First-principles data

1. cubic BaTiO3 in Pm-3m, -3.6% [111] uniaxial strain: HSE03 calculated minimum direct energy gap 2.743 eV [measured: unstrained BaTiO3 (Pm-3m): band gap = 3.41 eV (thermal gap from high-temperature equilibrium conductivity (above 600 C), conductivity minimum vs PO2)]
2. half-Heusler LiZnAs in F-43m: GW (G₀W₀@PBE) calculated minimum direct energy gap 1.169 eV [measured: band gap = 1.51 eV (300 K, optical absorption edge)]
3. ordered Cd0.5Zn0.5Se in P3m1: DFT-HSE06 calculated minimum direct energy gap 1.494 eV [measured: Cd0.5Zn0.5Se (alloy, F-43m): band gap = 2.1 eV (experimental value quoted from Adachi's 2009 compilation)]
4. Cs2Cu2TiSe4 in P4_2/mcm: DFT (LDA) calculated minimum direct energy gap 1.677 eV
5. GeSi2N4 in Pm, (100) plane strained biaxially by +2.4%: PBE0@PBE calculated minimum direct energy gap 5.573 eV
6. cubic spinel Ge3N4: DFT-PBE calculated minimum direct energy gap 1.912 eV
7. tetragonal LiInO2, ε_biax = +2.4% in the (001) plane, all other strains zero: HSE06@PBE calculated minimum direct energy gap 3.474 eV
8. CaHgOS in P63mc, -1.6% biaxial strain in the (0001) plane: DFT-r2SCAN calculated minimum direct energy gap 1.108 eV
9. ZnSnPAs in I2_12_12_1, +1.5% [001] uniaxial strain: mBJ calculated minimum direct energy gap 1.110 eV
10. Sn3Pb3SeS2Te3 in Cm: DFT (LDA) calculated minimum direct energy gap 0.271 eV
11. rhombohedral KNbO3 in R3m, +0.5% [11-20] uniaxial strain: HSE06@PBE calculated minimum direct energy gap 5.120 eV
12. monoclinic HfO2, pressure: 7.5 GPa: HSE06@PBE calculated minimum direct energy gap 6.307 eV [measured: HfO2 (monoclinic, P21/c) at ambient pressure: smallest direct gap = 5.61 eV (powder, 300 K, diffuse reflectance)]
13. ordered InSe0.875S0.125 in Pm: r2SCAN+D4 calculated minimum direct energy gap 0.876 eV
14. BiS2 in C2/m: PBE+D3(BJ) calculated minimum direct energy gap 1.256 eV
15. quartz (SiO2) in P3_221, ε_biax = +2% in the (0001) plane, all other strains zero: DFT-PBEsol calculated minimum direct energy gap 5.920 eV [measured: unstrained SiO2 (P42/mnm): optical gap = 8.75 eV (single crystal, 290 K, optical absorption threshold)]
16. ordered GeSe0.375Te0.625 in Cm, (001) plane strained biaxially by -1.5%: DFT-r2SCAN calculated minimum direct energy gap 0.565 eV
17. CdZnO2 in P3m1, -0.5% biaxial strain in the (0001) plane: PBEsol0 calculated minimum direct energy gap 2.059 eV
18. ordered Sb2Se1.5Te1.5, nanosheet, uniaxially strained by +2.25% along a shortest lattice vector, transverse dimensions unchanged: LAK calculated minimum direct energy gap 0.988 eV
19. rutile TiO2 in P4_2/mnm, (001) plane strained biaxially by -2%: DFT-r2SCAN calculated minimum direct energy gap 2.233 eV [measured: unstrained TiO2 (rutile, P42/mnm): smallest direct gap = 3.2 eV]
20. AlNbO4 in Cmmm, (001) plane strained biaxially by -1%: HSE06@PBE calculated minimum direct energy gap 3.439 eV
21. ordered Sc0.5In0.5N in R-3m, ε_biax = +2% in the (0001) plane, all other strains zero: DFT-PBE calculated minimum direct energy gap 1.926 eV
22. AlB3N4 in Imm2, pressure: 3 GPa: PBE0@PBE calculated minimum direct energy gap 5.324 eV
23. SnPtS4 in P3m1, -0.8% [11-20] uniaxial strain: DFT-PBE (remark: doubtful: the k-points may have missed a band edge, or a crossing of bands) calculated minimum direct energy gap 1.451 eV
24. GeBiSbTe4, nanosheet, uniaxial strain of -2% in the sheet plane, transverse to the shortest primitive vector: DFT-HSE06 calculated minimum direct energy gap 0.803 eV